First-principles data

SrMgSe4 (space group I222, no. 23) | WC | mean electron mass: 0.32 electron masses
LiIrBi2O6 (space group R3, no. 146) | HSE06 hybrid DFT | computed band gap: 0.0 eV
Cs2PdCuCl6 (space group I4/mmm, no. 139) | r2SCAN meta-GGA | computed band gap: 0.0 eV
BaCa2LaCu (space group P4/mmm, no. 123) | MACE-MPA-0 (machine-learned potential) | energy of formation: 0.0 eV per atom
Zn2OS (space group I-42d, no. 122) | HSE06 hybrid DFT | energy of formation: -1.2 eV per atom
Cd2ZnS2Te (space group I-4m2, no. 119) | SevenNet-l3i5 (machine-learned potential) | shear modulus (Hill average): 15.38 GPa | Young's modulus (Hill average): 41.90 GPa | elastic constant C11: 73.17 GPa | elastic constant C12: 31.59 GPa | elastic constant C13: 44.62 GPa | elastic constant C33: 67.40 GPa
Mg2Au2Ga (space group C2/m, no. 12) | r2SCAN meta-GGA | density of states within about 0.4 eV of the Fermi level: 0.263 states/eV per atom | highest zone-centre vibration of the computed cell: 275.1 cm⁻¹
Sc4BS3 (space group Cmmm, no. 65) | LDA (VWN) | computed band gap: 0.0 eV
TaMnRh2 (space group P4/mmm, no. 123) | DFT (PBEsol) | density: 13.20 g/cm³ | mean distance to the nearest neighbour: 2.683 Å | lattice constant a: 3.862 Å | lattice constant c: 3.726 Å | mean distance from the Mn site to its 12 nearest neighbours: 2.699 Å
ZnCdAlGa3O8 (space group P-1, no. 2) | r2SCAN+D3(BJ) | energy of mixing from ZnCdGa4O8 and ZnCdAl4O8 in the C2/m structure: -5.818 meV/atom
Cd2GeSe4 (space group I-42m, no. 121), +1.6% (001) biaxial strain | CAM-B3LYP+SOC | computed smallest direct gap: 4.594 eV
Mg4NiRh (space group Cmmm, no. 65), -3% (010) biaxial strain | DFT-LDA | computed band gap: 0.0 eV
trititanium aluminide (space group P63/mmc, no. 194) | MS-PBEl | volume: 17 Å³ per atom [measured: volume = 16.72 Å³/atom (300 K, diffraction)]
hafnium molybdate (space group P-3m1, no. 164), -3.6% (0001) biaxial strain | vdW-DF2 | computed band gap: 3.1 eV
Lu2ScBiO6 (space group R3, no. 146) | MACE-MPA-0+D3(BJ) (machine-learned potential) | lowest optical phonon at the zone centre (negative if imaginary): 98.76 cm⁻¹
ZrHfGe2Sb2 (space group P4mm, no. 99) | PET-MAD-S 1.6 (machine-learned potential) | elastic constant C44: 80.79 GPa | Poisson's ratio (Hill average): 0.177 | longitudinal speed of sound in a polycrystal: 4.675 km/s | transverse speed of sound in a polycrystal: 2.928 km/s | elastic Debye temperature: 348.0 K